Simulation summary

| Compound | Symmetry | Case | observed | Theory | Remark | Result |
|---|---|---|---|---|---|---|
| Sn6H16O4P2 | P-1 | - | - | HSE06+D3(BJ) | - | theoretical band gap 2.96 eV |
| CoCd | P6/mmm | spins parallel | - | DFT (LDA) | - | theoretical band gap 0.00 eV |
| Sr$_{2}$IrO$_{4}$ | P2/m, monoclinic | - | Sr2IrO4 (single-layer Ruddlesden-Popper, tetragonal, I41/acd): ordered moment 0.29 μB (for Ir, neutron powder diffraction) | optB88-vdW | - | density of states within about 0.2 eV of the Fermi energy 0.503 states/eV per atom; spin polarisation near the Fermi level -78.32 %; maximum atom-resolved spin moment 0.540 μB |
| Hg$_{2}$MgSeTe$_{2}$ | P3m1, trigonal | - | - | DFT-r2SCAN | - | atomic volume 32.5 Å³/atom |
| Rh$_{2}$CuAl$_{4}$ | I4/mmm, tetragonal | - | - | DFT-PBEsol | - | atomic volume 14.1 Å³/atom |
| VAl8 | I4/mmm | - | - | DFT-HSE06 | - | density of states within about 0.2 eV of the Fermi energy 0.399 states/eV per atom; spin polarisation near the Fermi level 0.03 %; maximum atom-resolved spin moment 2.212 μB |
| Al$_{5}$PAs$_{4}$ | R$\bar{3}$m, rhombohedral | +1.2% strain applied along the [0001] axis | - | vdW-DF-cx | - | density of states within about 0.2 eV of the Fermi energy 0.346 states/eV per atom |
| CrV$_{2}$CN$_{2}$ | Fmmm, orthorhombic | (001)-plane biaxial strain: +1%, cell clamped out of plane | - | MACE-MPA-0 (machine-learned potential) | - | E(ε) − E(0) 3.791 meV/atom; mean in-plane stress (negative in compression) 6.848 GPa |
| MgZn$_{2}$Cl$_{6}$ | C2/m, monoclinic | (001) plane strained biaxially by -2.25% | - | DFT-HSE06 | - | electron effective mass m* 0.41 m₀ |
| C$_{14}$H$_{4}$S$_{12}$ | P$\bar{1}$, triclinic | at 2 GPa | - | DFT (LDA) | - | theoretical band gap 0.64 eV |
| Tl2PdF3Br | Amm2 | +2.25% shear strain between [001] and [100] | - | DFT-HSE06 | - | mean NN distance 2.288 Å; shortest Pd nearest-neighbour distance 1.968 Å; maximum distance from Pd to its first-shell neighbors 2.015 Å |
| CsTaCl$_{3}$ | P6$_{3}$/mmc, hexagonal | - | - | PET-OMat-S (machine-learned potential) | - | G$_{H}$ 13.79 GPa; E$_{VRH}$ 35.16 GPa; stiffness matrix element C11 42.73 GPa; stiffness matrix element C12 21.78 GPa; stiffness matrix element C13 9.49 GPa; stiffness matrix element C33 68.58 GPa |
| La5InSe4 | I4/m | -1% uniaxial strain along [110] | - | PET-OMat-S (machine-learned potential) | - | atomic volume 29.8 Å³/atom |
| Sr$_{2}$PdLiAs$_{2}$ | P$\bar{6}$m2, hexagonal | +0.5% strain applied along the [010] axis | - | DFT-PBEsol | - | atomic volume 23.0 Å³/atom |
| MnFeAl | I4mm, tetragonal | - | - | r2SCAN-L | doubtful: it includes the strain energy of another functional's geometry | E$_{f}$ -0.15 eV per atom |
| TaCo$_{3}$ | I4/mmm, tetragonal | - | - | HSEsol | doubtful: a missing or small moment may come from starting with too little spin, or none | density of states within about 0.2 eV of the Fermi energy 0.434 states/eV per atom |